Calculated properties

rhombohedral Sc2InO in R-3m by MACE-MPA-0 (machine-learned potential) → V/N 17 Å³ per atom
TaWMo2Se8 in Imm2 by GFN1-xTB (tight binding) → V/N 19 Å³ per atom
hexagonal Sc3SnN2 in P63/mmc by DFT-PBEsol → V/N 15 Å³ per atom
triclinic C14H14Br2N2OZn in P-1 by r²SCAN+D3(BJ)-ATM → V/N 11 Å³ per atom
K2ZrTaS6 in Fm-3m by N12 → V/N 23 Å³ per atom
zincblende BP by PET-MAD-S 1.6 (machine-learned potential) → V/N 12 Å³ per atom; vs measured: volume = 11.68 Å³/atom (diffraction)
LaNiRuGe2 in I-4m2 by hybrid DFT (HSE06) → V/N 18 Å³ per atom
rhombohedral BeMg3S2Se2 in R3m, (10-10) in-plane biaxial strain of -0.75% by DFT-PBEsol → V/N 22 Å³ per atom
Ca2HgO2Br2 in C2/m by MACE-MPA-0+D3(BJ) (machine-learned potential) → V/N 21 Å³ per atom
SrScAg2Ga2 in P-3m1, +1.5% uniaxial strain along [0001] by optB86b-vdW → V/N 22 Å³ per atom
trigonal Mo2MnS2Se4 in P3m1 by rVV10 (remark: not the ground state) → V/N 20 Å³ per atom
Ba4Ga in I4/m by DFT-PBEsol → V/N 46 Å³ per atom
monoclinic Ni4AgPdSn8 in C2/m, (001) in-plane biaxial strain of -2% by DFT-PBEsol → V/N 19 Å³ per atom
tetragonal LaMn2SiGeC in P4mm by DFT (r2SCAN) → V/N 16 Å³ per atom
rhombohedral NbMoSi3C5 in R3m by SevenNet-l3i5 (machine-learned potential) → V/N 12 Å³ per atom
monoclinic ordered TiS0.4Se1.6 in C2/m by r²SCAN+rVV10 → V/N 22 Å³ per atom